We ran HLE17 on the Lu_Te defect in beta-TeO3 (Lu doping level: 25%) and found that its calculated widest gap near the Fermi level is 0.504 eV and its calculated gap between filled and empty levels is 0.000 eV. In experiments on undoped TeO3 (R-3c), the band gap is 3.1 eV (reanalysis of a published diffuse reflectance spectrum). We ran hybrid DFT (HSE06) on W substituting for Si in akimotoite (MgSiO3) (space group R-3) (1 in 8) and found that its calculated widest gap near the Fermi level is 3.332 eV, its calculated gap between filled and empty levels is 1.757 eV, its net spin moment of the cell is 2 μB and its largest spin moment on one atom is 1.545 μB. Experiment gives undoped MgSiO3 (enstatite, Pbca) a band gap of 8.8 eV (300 K, normal-incidence specular reflectance). When the Al_Cd defect (next to 4 Te) in Cd4ZnSeTe4 (space group I-4m2) (substitution level 1/20) is calculated with hybrid DFT (HSE06), the calculated widest gap near the Fermi level is 1.407 eV and the calculated gap between filled and empty levels is 0.000 eV. We ran hybrid DFT (HSE06) on ordered Sc0.875Al0.125N (space group Pmmm) and found that its calculated widest gap near the Fermi level is 1.076 eV and its calculated gap between filled and empty levels is 1.076 eV.